DFT results

| Crystal | Symmetry | Case | Method | Result | observed |
|---|---|---|---|---|---|
| Rh2BeSi (rhodium beryllium silicide) | P4/mmm, tetragonal | - | DFT (r2SCAN) | E_form -0.77 eV per atom | - |
| Si: silicon with 1 Au, 2 C and 2 H added, and 2 Si removed, structure 5455f7 | - | - | PBEsol | ΔE vs. initial structure 0.16 eV | - |
| cassiterite (O2Sn) | - | start: HSE06 | GW (G0W0 from HSE06) | calculated band gap 3.90 eV | band gap 3.7 eV (n-type) |
| 3R-GaSe | - | - | HSE06+D3 | volume 23.7 Å³/atom | GaSe (P63/mmc): volume 24.13 Å³/atom (diffraction) |